| Compound | Space group | System | Method | Remark | Result | measured |
|---|---|---|---|---|---|---|
| SrB6 | Pm-3m | (110) surface, 11.8 Å film | PBEsol | - | γ_surf 3.06 J/m2 | - |
| Sr2OPo | P4/nmm | - | PBEsol | - | calculated max. energy gap near EF 1.687 eV; calculated occupied-unoccupied gap 1.687 eV | - |
| Ca2H3Br | P-3m1 | (10-10) surface, 10.0 Å film | SCAN | - | CBM depth below vacuum 1.14 eV | - |
| Ti3Ir2Ge3 | P-62m | Al substituting for Ge, 1 in 9 | MACE-MPA-0 (machine-learned potential) | - | substitutional energy -0.08 eV | - |
| tetragonal Cu5Zn2Al | I4/mmm, no. 139 | (100) face, 7.4 Å thick film | LDA | doubtful | DOS near EF (about ±0.2 eV) 0.380 states/eV per atom | - |
| tetragonal Mg4IrZn | I4/m, no. 87 | Ag at the Ir position, sublattice concentration 1/10 | mBEEF | - | DOS near EF (about ±0.4 eV) 0.408 states/eV per atom | - |
| tetragonal Co3Pt5 | P4/mmm, no. 123 | - | PBEsol | - | aggregate shear-wave velocity VS 2.583 km s⁻¹; Debye temperature from elastic constants 361.0 K | - |
| trigonal GaAlSeS | P3m1, no. 156 | isolated sheet, 2-layer | r2SCAN | doubtful | CBM depth below vacuum 3.33 eV | - |
| tetragonal MgPd9Zn2 | P4/mmm, no. 123 | Hg at the Zn position, sublattice concentration 1/8 | r2SCAN | - | DOS near EF (about ±0.4 eV) 0.814 states/eV per atom | - |
| Pd4Ni | - | (001) film, about 9 Å thick ({100} on the underlying cubic axes), with Li for the outermost Pd | LDA | - | DOS near EF (about ±0.2 eV) 1.051 states/eV per atom; spin polarisation of the electronic states near the Fermi level -48.87 %; highest spin magnetic moment among all atomic sites 0.475 μB | - |
| tetragonal Au2Cu2Sn | P4/mbm, no. 127 | (100) face, 3.5 Å thick film | r2SCAN | - | γ_surf 1.01 J/m2 | - |
| monoclinic Mg2SnSiN4 | P2_1, no. 4 | neutral Mg vacancy (site 2 of 2), 32-atom supercell | r2SCAN | - | net magnetic moment of the simulation cell (spin only) 2 μB; highest spin magnetic moment among all atomic sites 0.546 μB | - |
| monoclinic Hf3ZrIr4Ni4 | Cm, no. 8 | - | HSE06 | - | atomic volume 15.6 Å^3/atom | - |
| rhombohedral Al3B4N6As | R3m, no. 160 | P at the N position (site 1 of 6), 16.7% P substitution | PBEsol | - | DOS near EF (about ±0.4 eV) 0.051 states/eV per atom | - |
| tetragonal V3Mo4 | I4/mmm, no. 139 | (100) face, 4.6 Å thick film | BEEF-vdW | - | calculated band gap 0.00 eV | - |
| monoclinic Hf4NiGe4 | C2/m, no. 12 | - | BEEF-vdW | - | calculated band gap 0.00 eV | - |
| orthorhombic BaRh2In5 | Immm, no. 71 | (010) face, 11.7 Å thick film | r2SCAN | - | work function φ 3.68 eV | - |
| NiCo2Ge2 | P-6m2 | - | PBEsol+DMFT | not the ground state | max. long-lived d moment (PM state) 0.472 μB; maximum instantaneous local moment of a d shell 1.482 μB | - |
| tetragonal Y2CdSe4 | I4_1/amd, no. 141 | - | PBE0 | - | calculated max. energy gap near EF 2.101 eV; calculated occupied-unoccupied gap 2.101 eV | - |
| orthorhombic Mg2Cu | Fddd, no. 70 | (010) face, 8.9 Å thick film | r2SCAN | - | calculated band gap 0.00 eV | bulk Mg2Cu (Fddd): band gap 0 eV (metallic, no gap) |
| Li2WO4-IV | - | (001) face, 12.5 Å thick film | vdW-DF-C09 | - | E_vac − E_VBM 7.14 eV | - |
| tetragonal LuPb2 | I4/mmm, no. 139 | - | WC | - | DOS near EF (about ±0.2 eV) 0.912 states/eV per atom; average Fermi velocity 6.104 10⁵ m/s | - |
| CaInBr3 | Cmcm | - | PBEsol | - | atomic volume 31.1 Å^3/atom | - |
| chalcopyrite AgAlS2 | - | Li at the Al position, sublattice concentration 1/10 | HSE06 | doubtful: a missing or small moment may come from starting with too little spin, or none | calculated max. energy gap near EF 2.931 eV; calculated occupied-unoccupied gap 0.000 eV | undoped AgAlS2 (I-42d): band gap 3.13 eV (single crystal, room-temperature gap) |
| rhombohedral AuCoO2 | R-3m, no. 166 | - | HISS | - | calculated band gap 1.84 eV | - |
| tetragonal Ag4Sn | I4/m, no. 87 | (101) face, 10.6 Å thick film | r²SCAN+D3(BJ)+SOC | - | DOS near EF (about ±0.2 eV) 0.275 states/eV per atom | - |
| In2Ge2O7 | Fd-3m | Ca substituting for In, 1 in 8 | DD-r²SCANH | doubtful: the k-mesh, or the interpolation on it, may be too coarse | calculated max. energy gap near EF 3.258 eV; calculated occupied-unoccupied gap 0.000 eV | undoped In2Ge2O7 (C2/m): band gap 4.43 eV |
| MgCdIn4O8 | R3m | neutral In vacancy (4-fold site), 28-atom cell | HSE06 | doubtful | calculated max. energy gap near EF 1.417 eV | - |
| trigonal PtNiAgAl3 | P3m1, no. 156 | neutral Pt vacancy, 24-atom supercell | r2SCAN | - | average outward displacement of the defect's nearest neighbors -0.033 Å; maximum host-atom displacement Δr_max 0.095 Å | - |
| cubic NaBi2 | Fd-3m, no. 227 | Pb at the Bi position, sublattice concentration 1/16 | PBEsol | doubtful | DOS near EF (about ±0.4 eV) 0.296 states/eV per atom | - |
| tetragonal Ta2FeB2 | P4/mbm, no. 127 | neutral B vacancy, 30-atom supercell | PBEsol | - | DOS near EF (about ±0.4 eV) 0.503 states/eV per atom; spin polarisation of the electronic states near the Fermi level 34.33 %; net magnetic moment of the simulation cell (spin only) 7.749 μB; highest spin magnetic moment among all atomic sites 1.482 μB | - |
| triclinic Ba8SrPt4 | P-1, no. 2 | neutral interstitial Ba, 26-atom supercell | r2SCAN | - | DOS near EF (about ±0.4 eV) 0.736 states/eV per atom | - |